compound	symmetry	system	functional	volume [Å³/atom]	experiment
Y$_{2}$AlInO$_{6}$	Cm, no. 8	-2% biaxial strain in the (100) plane	PET-MAD-S 1.6 (machine-learned potential)	12.5	-
BaZnCd	C2/m, no. 12	-	PET-OMat-S (machine-learned potential)	30.2	-
chalcopyrite silver indium sulfide	I$\bar{4}$2d, no. 122	-	optB88-vdW	25.5	volume = 24.16 Å³/atom (diffraction)
SrCa$_{2}$PbTe$_{4}$	P2/m, no. 10	-	PBEsol	33.1	-
ZrSn$_{2}$S$_{4}$Se$_{2}$	P3m1, no. 156	at 3 GPa	PET-OMat-S+D3(BJ) (machine-learned potential)	21.6	-
cesium nitrate	R3m, no. 160	-	SevenNet-0 (machine-learned potential)	22.4	CsNO3 (P31): volume = 17.70 Å³/atom (diffraction)
MgCr$_{2}$SnO$_{6}$	R3, no. 146	-	HSE06	10.4	-
ZnIn2Te2Se2	C2	-	r2SCAN	31.0	-
MoSi$_{2}$C$_{3}$	P6$_{3}$mc, no. 186	-	HSE12+SOC	11.0	-
IrRhZnSi	F$\bar{4}$3m, no. 216	-	AM05	12.8	-
chalcostibite copper antimony disulfide	-	+1.2% uniaxial strain along [100]	HSE06	21.2	unstrained CuSbS2 (Pnma): volume = 20.70 Å³/atom (diffraction)
W$_{3}$Te	Pm$\bar{3}$n, no. 223	-	r2SCAN	17.0	-
SrCaO2	R-3m	-	r2SCAN	15.5	-
RuRh4Ti5	P4/mmm	-	OFR2	14.5	-
trigonal lithium niobate	-	-	AM05	10.6	volume = 10.55 Å³/atom (diffraction)
Zr$_{4}$N$_{3}$	Cmmm, no. 65	-	rMS-RPBEl	13.9	-
Ba$_{2}$BiNbO$_{6}$	C2/m, no. 12	-	HSE06	15.6	-
Hf$_{5}$BN$_{4}$	I4/m, no. 87	-	AM05	11.7	-
ScPd2Si2	I4/mmm	-	HISS	15.8	-
KH$_{2}$N	P2$_{1}$/m, no. 11	-	r2SCAN+D4	12.9	volume = 13.86 Å³/atom (diffraction)
Sr$_{2}$ZrTiO$_{6}$	C2/m, no. 12	-	PBEsol	12.8	-
BaMg$_{3}$S$_{4}$	P6$_{3}$/mmc, no. 194	-	PBEsol	20.3	-
spinel cadmium indate	Fd$\bar{3}$m, no. 227	-2.4% biaxial strain in the (111) plane	PBEsol	13.5	unstrained CdIn2O4 (Fd-3m): volume = 13.75 Å³/atom (diffraction)
hexagonal ZrO	P-62m	-	OFR2	12.7	ZrO (Fm-3m): volume = 12.33 Å³/atom (diffraction)